DFT results

When strontium zinc germanide (Sr₄Zn₃Ge) (Pmm2, No. 25) is calculated with r²SCAN, the density of states within about 0.4 eV of the Fermi energy is 0.692 states/eV per atom. When Be replacing Bi (Be_Bi) in anti-ThCr2Si2-type La₂BiO₂ (site fraction 1/5) is calculated with r²SCAN, the density of states within about 0.4 eV of the Fermi energy is 0.138 states/eV per atom. We ran vdW-DF3-opt2 on Sb replacing Zr (Sb_Zr) in 1T-ZrTe₂ (P3̄m1, No. 164) (site fraction 1/9) and found that its density of states within about 0.4 eV of the Fermi energy is 0.331 states/eV per atom. We ran PBEsol on a neutral Ag vacancy (V_Ag) (12-fold site) in Sc-Ag-Zn compound ScAg₈Zn₄ (C2/m, No. 12) (26-atom supercell) and found that its density of states within about 0.4 eV of the Fermi energy is 0.432 states/eV per atom. When Ag₂V₃S₆Te (P6̄2m, No. 189) is calculated with HSE06, the density of states within about 0.4 eV of the Fermi energy is 0.328 states/eV per atom. When a neutral Ag-on-Zn antisite defect (Ag_Zn) in Ag-Zn-Al compound Ag₉Zn₂Al (P4/mmm, No. 123) (24-atom supercell) is calculated with HSE06, the density of states within about 0.4 eV of the Fermi energy is 0.240 states/eV per atom. Measurements on TiCo2Al (Fm-3m) find an ordered moment of 0.35 μB (for Co). When L21 TiCo₂Al is calculated with HSE06 (remark: doubtful), the density of states within about 0.4 eV of the Fermi energy is 0.276 states/eV per atom and the largest local spin magnetic moment μ_spin is 1.124 μ_B. We ran r2SCAN+SOC on scandium telluride (ScTe) (P6₃/mmc, No. 194) and found that its density of states within about 0.4 eV of the Fermi energy is 0.650 states/eV per atom.